YCr2CoC [No. 123] by PBEsol -> a-axis lattice constant 4.013 Å, cell parameter along the c axis 3.888 Å, ρ_calc 6.996 g cm⁻³, avg. NN distance r_NN 2.139 Å, mean separation ⟨d⟩ between chromium and its 2 closest neighbors 2.007 Å
perovskite KTaO3, S-on-O substitution, 2.38% S-doped by HSE06 -> a-axis lattice constant 4.015 Å, doped-site bond distance d_avg, averaged over the 2 nearest neighbours 2.336 Å, volume change per atom 2.133 %
Hf2Pd2Cu2InGa [P-4m2] by r²SCAN -> a-axis lattice constant 4.478 Å, cell parameter along the c axis 6.432 Å
MgCdSn2As4 [No. 82], Au-on-Cd substitution, 1 of 8 replaced by r²SCAN -> a-axis lattice constant 6.108 Å, cell parameter along the c axis 11.96 Å, doped-site bond distance d_avg, averaged over the 4 nearest neighbours 2.548 Å, volume change per atom -0.380 %
MgAu2F8 [P21/c] by r²SCAN -> a-axis lattice constant 5.495 Å, length of lattice vector b 5.541 Å, cell parameter along the c axis 10.70 Å
Rb5Co2O4 [No. 2], Ni-on-Co substitution (3-fold site), 1 of 8 replaced by r²SCAN -> a-axis lattice constant 6.991 Å, length of lattice vector b 9.208 Å, cell parameter along the c axis 9.543 Å, doped-site bond distance d_avg, averaged over the 3 nearest neighbours 1.888 Å, volume change per atom -0.256 %
ordered inverse spinel Zn2TiO4, Ga-on-Zn substitution (4-fold site), 1 of 8 replaced by r²SCAN -> a-axis lattice constant 5.986 Å, cell parameter along the c axis 8.394 Å, doped-site bond distance d_avg, averaged over the 4 nearest neighbours 1.878 Å, volume change per atom -0.282 %
wurtzite InP, Na-on-In substitution, 1 of 18 replaced by r²SCAN -> a-axis lattice constant 4.177 Å, cell parameter along the c axis 6.873 Å, doped-site bond distance d_avg, averaged over the 4 nearest neighbours 2.706 Å, volume change per atom 0.817 %
LaTiNbO6 [No. 5] by HSE06 -> a-axis lattice constant 11.21 Å, length of lattice vector b 8.841 Å, cell parameter along the c axis 5.248 Å
V6AlSn [No. 200], Si-on-Al substitution, 1 of 4 replaced by r²SCAN -> a-axis lattice constant 4.850 Å, doped-site bond distance d_avg, averaged over the 12 nearest neighbours 2.614 Å, volume change per atom -0.689 %
Al2NAs [No. 156], Si-on-N substitution, 1 of 9 replaced by r²SCAN -> a-axis lattice constant 3.571 Å, cell parameter along the c axis 5.990 Å, doped-site bond distance d_avg, averaged over the 4 nearest neighbours 2.403 Å, volume change per atom 3.854 %
Y5Ru2Ga [No. 69] by r²SCAN -> a-axis lattice constant 10.76 Å, length of lattice vector b 10.76 Å, cell parameter along the c axis 13.51 Å
SiN2 [No. 205], Be-on-N substitution, 1 of 32 replaced by r²SCAN -> a-axis lattice constant 4.471 Å, mean dopant–nearest-neighbour distance 1.479 Å, volume change per atom 2.117 %
GaAlN2 [No. 8] by r²SCAN -> a-axis lattice constant 11.55 Å, length of lattice vector b 3.146 Å, cell parameter along the c axis 7.457 Å
La2BiTe [No. 166], P-on-Te substitution, 1 of 7 replaced by r²SCAN -> a-axis lattice constant 4.642 Å, cell parameter along the c axis 22.59 Å, doped-site bond distance d_avg, averaged over the 6 nearest neighbours 3.068 Å, volume change per atom -1.409 %
CrTi3C2N2 [No. 99] by r²SCAN -> a-axis lattice constant 3.011 Å, cell parameter along the c axis 8.504 Å
Pd2Au7CuSn6 [No. 6], Li-on-Au substitution (site 6 of 7), 1 of 14 replaced by r²SCAN -> a-axis lattice constant 8.032 Å, length of lattice vector b 4.230 Å, cell parameter along the c axis 9.471 Å, doped-site bond distance d_avg, averaged over the 12 nearest neighbours 2.891 Å
Ga2Al4P3As3 [No. 25] by PBEsol -> a-axis lattice constant 3.940 Å, length of lattice vector b 3.941 Å, cell parameter along the c axis 16.65 Å
rutile GeO2, Cu-on-Ge substitution, 1 of 8 replaced by r²SCAN -> a-axis lattice constant 4.435 Å, cell parameter along the c axis 2.860 Å, doped-site bond distance d_avg, averaged over the 6 nearest neighbours 1.912 Å, volume change per atom 0.765 %
cubic CaSiO3 perovskite, Y-on-Ca substitution, 25% Y-doped by r²SCAN (remark: doubtful: the cell's symmetry or starting geometry may have kept it from a lower structure) -> a-axis lattice constant 3.603 Å, doped-site bond distance d_avg, averaged over the 12 nearest neighbours 2.529 Å, volume change per atom 2.733 %
tetragonal spinel GeCu2O4 by HSE06 (remark: not the ground state) -> a-axis lattice constant 5.557 Å, cell parameter along the c axis 9.901 Å; vs measured: a = 5.594, c = 9.362 Å (50 K, neutron powder diffraction)
CsKCdPb [No. 40], As-on-Pb substitution, 1 of 8 replaced by r²SCAN -> a-axis lattice constant 6.678 Å, length of lattice vector b 8.952 Å, cell parameter along the c axis 11.46 Å, doped-site bond distance d_avg, averaged over the 2 nearest neighbours 2.654 Å, volume change per atom -2.242 %
Ca3Mg8La [No. 160], Cu-on-Mg substitution (site 1 of 4), 1 of 32 replaced by PBEsol -> a-axis lattice constant 6.136 Å, cell parameter along the c axis 29.99 Å, doped-site bond distance d_avg, averaged over the 6 nearest neighbours 2.930 Å, volume change per atom -1.430 %
monoclinic LaTaO4 [No. 14] by r²SCAN -> a-axis lattice constant 7.670 Å, length of lattice vector b 5.577 Å, cell parameter along the c axis 7.819 Å, conventional unit cell angle β 101.5 degrees; vs measured: a = 7.63, b = 5.579, c = 7.822 Å (monoclinic P21/c, ceramic, 303 K, powder diffraction, on the paper's own axes)